DFT results

* WMoO6 (P4mm), +1% biaxial strain in the (001) plane: HSE06@PBE computed band gap 1.8 eV
* La2FeAlO6 (R-3), +3% biaxial strain in the (0001) plane: PBEsol density of states within about 0.2 eV of the Fermi level 0.537 states/eV per atom, spin polarisation near the Fermi level -99.99 %, mean in-plane stress, positive in tension 10.03 GPa
* CuAu-ordered AlGaAs₂ (P4̄m2, no. 115), biaxially strained by +2% in the (001) plane: GFN1-xTB (tight binding) energy relative to the unstrained cell 4.349 meV/atom, mean in-plane stress, positive in tension 1.479 GPa
* TaInSe₄ (P6̄m2, no. 187): LDA density of states within about 0.2 eV of the Fermi level 0.829 states/eV per atom
* Ni₃Pt₂Co₃ (P4̄m2, no. 115): PW91 density of states within about 0.2 eV of the Fermi level 1.209 states/eV per atom, spin polarisation near the Fermi level -69.23 %, largest spin moment on one atom 1.790 μB
* PbSi3C2Ge2 (P3m1): PBE density of states within about 0.2 eV of the Fermi level 0.119 states/eV per atom
* NbNi₄Li₃O₈ (C2/m, no. 12), collinear AFM, moments changing sign from one (110) plane to the next: PBE density 5.330 g/cm³, mean distance to the nearest neighbour 2.049 Å
* SnMnIn₂Te₄ (I4̄2m, no. 121), biaxially strained by +1.6% in the (001) plane: PBE largest spin moment on one atom 3.950 μB
* TeO₂Se (P4/mmm, no. 123): SCAN density of states within about 0.2 eV of the Fermi level 0.751 states/eV per atom, mean Fermi velocity 3.828 10⁵ m/s
* InBAl2As4 (Pm), -2.4% uniaxial strain along [100], other dimensions held: PBEsol hole mass (harmonic mean over directions) 0.181 m_e
* Li₅SbO₅ (C2/m, no. 12), under uniaxial strain of +3% in the [001] direction: GLLB-SC mean electron mass 0.61 electron masses
* SnIn₅AgCo (P4mm, no. 99), 1.5 GPa: r²SCAN density of states within about 0.2 eV of the Fermi level 0.417 states/eV per atom, spin polarisation near the Fermi level -14.57 %, largest spin moment on one atom 0.957 μB
* Al2AsSb (P3m1): PBEsol volume 26 Å³ per atom
* AlIn₂P₂Sb (Imm2, no. 44), biaxially strained by -1% in the (001) plane: MACE-MPA-0 (machine-learned potential) volume 27 Å³ per atom
* Ge2BiSbS5 (R3m): r²SCAN (remark: doubtful: the gap is so narrow that the bands may be crossed or inverted) computed smallest direct gap 0.200 eV
* SnLi₈O₆ (P6₃cm, no. 185): PBEsol+U mean electron mass 0.57 electron masses
* 2H-WSe₂, under uniaxial strain of -3.6% in the [0001] direction: GFN1-xTB (tight binding) energy relative to the unstrained cell 7.323 meV/atom, uniaxial stress, positive in tension -3.876 GPa
* GaScY₆N₈ (C2/m, no. 12), under uniaxial strain of +3% in the [010] direction: PBE computed smallest direct gap 0.613 eV
* CsCl-type ZrCu, (111) in-plane biaxial strain of +2%, no out-of-plane cell relaxation: PBE (remark: doubtful: the average over energy may be far from the value at the Fermi level itself, and can even change the other way) density of states within about 0.2 eV of the Fermi level 1.431 states/eV per atom
* WC-type MoP: PBE volume 15 Å³ per atom [measured: volume = 14.35 Å³/atom (diffraction)]
* InAl4P5 (R3m), -1% uniaxial strain along [0001]: PBE volume 22 Å³ per atom
* SrSc2TiO6 (R3): RPBE energy of formation -3.3 eV per atom
* SiIn (F4̄3m, no. 216): PBE density of states within about 0.2 eV of the Fermi level 0.712 states/eV per atom, mean Fermi velocity 6.619 10⁵ m/s, energy relative to the I-4m2 structure 57.03 meV/atom
* Nb₂CSb (P6₃/mmc, no. 194), in the Nb₂CAs lattice: LDA density of states within about 0.2 eV of the Fermi level 0.375 states/eV per atom
* Sr₂GeMnO₆ (P3̄m1, no. 164), 4.5 GPa: PBEsol0 (remark: not the ground state) computed band gap 4.6 eV
* WMoAl10 (P312), +1% uniaxial strain along [1-100]: EAM (force field) volume 17 Å³ per atom
* SnZnO₃ (R32, no. 155): vdW-DF-cx hole mass (harmonic mean over directions) 1.652 m_e
* PdNiGeSi (Pmm2): PBEsol energy of formation -0.4 eV per atom
* RuZrGe₂Si₂ (C2, no. 5): PBEsol volume 15 Å³ per atom
* TiV2NbO8 (Cmm2): PBE net moment 0.2 μB per atom
* PbZrO3 (P4mm), on the lattice of PbTiO3: LDA computed band gap 1.9 eV
* zinc blende BN: r2SCAN+rVV10 longitudinal speed of sound in a polycrystal 16.32 km/s, transverse speed of sound in a polycrystal 10.74 km/s, elastic Debye temperature 1939 K [measured: longitudinal speed of sound = 16420 m/s (zinc blende, average calculated from measured elastic moduli), transverse speed of sound = 10780 m/s, or 10.78 km/s (zincblende, orientational average, from measured elastic moduli), Debye temperature = 1860 K (calorimetric, T→0 limit from published cryogenic heat capacities)]